Simulation summary

Compound; Symmetry; Case; Functional; Remark; Result; experiment
BiLi2Na; Immm; -; DD-RSH-CAM; -; calculated band gap 0.79 eV; -
EuGe2-type barium disilicide; -; 2 GPa; HSE03; doubtful; mean Fermi velocity 6.174 10⁵ m/s; -
Li2O; Fm-3m; +4.5% uniaxial strain along [001], other dimensions held; PBEsol+D3(BJ); without LO-TO splitting; highest zone-center phonon 569 cm-1; unstrained Li2O (antifluorite, Fm-3m): highest zone-centre phonon = 520 cm⁻¹ (powder, Raman spectroscopy)
In3LaNi; I-4m2; -; LDA; without LO-TO splitting; highest zone-center phonon 198 cm-1; -